We ran GGA-PBE on Au2In [Amm2] (+3% equibiaxial strain in (001)) and found that its computed Eg is 0.00 eV.
We ran GGA-PBE on alpha-NaAlH4 (-1.5% equibiaxial strain in (001)) and found that its static k value is 9.4.
We ran GGA-PBE on TaWSi2C4 [P3m1] and found that its volume per atom is 12.1 Å^3/atom.
When Mg2ZnO3 [C2/m] (+0.75% equibiaxial strain in (001)) is calculated with GGA-PBE, the cell length a is 13.27 Å, the unit cell dimension b is 3.053 Å, the unit cell dimension c is 6.026 Å, the density ρ is 4.530 g/cm3, the ⟨dNN⟩ is 2.134 Å and the minimum first-shell distance around O is 2.117 Å.
When In3ScAl2N6 [P31m] is calculated with AM05 (remark: doubtful), the average high-frequency dielectric constant is 6.512 and the static refractive index n(0) averaged over directions is 2.552.
When Ag3Cu3Sn2 [P-6m2] is calculated with MACE-MPA-0 (machine-learned potential), the lowest q = 0 optical phonon frequency ν_opt (minus sign if imaginary) is 49.16 cm-1.
When MgPbZnS3 [Imm2] (P = 6 GPa) is calculated with PBE0@PBE, the computed Eg is 1.65 eV.
When SiO2 [C2/c] is calculated with MACE-MPA-0+D3(BJ) (machine-learned potential), the volume per atom is 14.1 Å^3/atom. In experiments on it, the volume is 17.22 Å³/atom (diffraction).
We ran r²SCAN on Ni5Ge3 [C2/c] (P = 20 GPa) and found that its density of states within about 0.4 eV of the Fermi energy is 0.461 states/eV per atom.
We ran rSCAN on MnPtGa2 [Fm-3m] (at the lattice parameters of MnCoGa2) (remark: doubtful) and found that its density of states within about 0.2 eV of the Fermi energy is 0.941 states/eV per atom and its spin polarisation in the vicinity of the Fermi level is -53.07 %.
We ran PET-OMat-S (machine-learned potential) on B6N5P [R32] (remark: doubtful: it includes the strain energy of another functional's geometry) and found that its formation energy from the elements is -0.84 eV/atom.
When WVN2 [Pmm2] (at the lattice parameters of NbVN2) is calculated with r²SCAN, the computed Eg is 0.00 eV.